When a sheet of PbZnSe2 (R3m) (1 layer) is calculated with HSE03, the calculated energy gap is 2.00 eV.
Measurements on bulk Ba2Bi3 (Immm) find a band gap of 0 eV (a metal, no gap). When the (010) surface of Ba2Bi3 (Immm) (7.8 Å film) is calculated with DFT (PBEsol), the calculated energy gap is 0.00 eV.
We ran DFT (PBE) on the (010) surface of ScCoSi (Pnma) (7.9 Å film) and found that its calculated energy gap is 0.00 eV.
As measured, InAs0.5Sb0.5 (alloy, zinc blende, F-43m) has a band gap of 0.11 eV (film, 5 K, magneto-infrared transmission). We ran DFT (PBEsol) on a (11-20) slab of ordered InAs₀.₅Sb₀.₅ (P3m1) (4.4 Å film) and found that its calculated energy gap is 1.50 eV.